Computed values

Formula	Space group	System	experiment	Method	Result
C10H10AuN2S8	P-1	-	volume = 13.30 Å³/atom (150 K, diffraction)	rVV10	volume 13.2 Å³ per atom
Mo3 Ni4 O16 W1	C2	-	-	PBEsol	largest single-site spin moment (m<sub>max</sub>) 1.470 μ_B
NbPt4Se8Te2	P3m1	at 1 GPa	-	HSE06+D3(BJ)	theoretical band-gap energy 0.00 eV
Cu1 Ga2 V1	P4/mmm	-	-	optB88-vdW	volume 13.9 Å³ per atom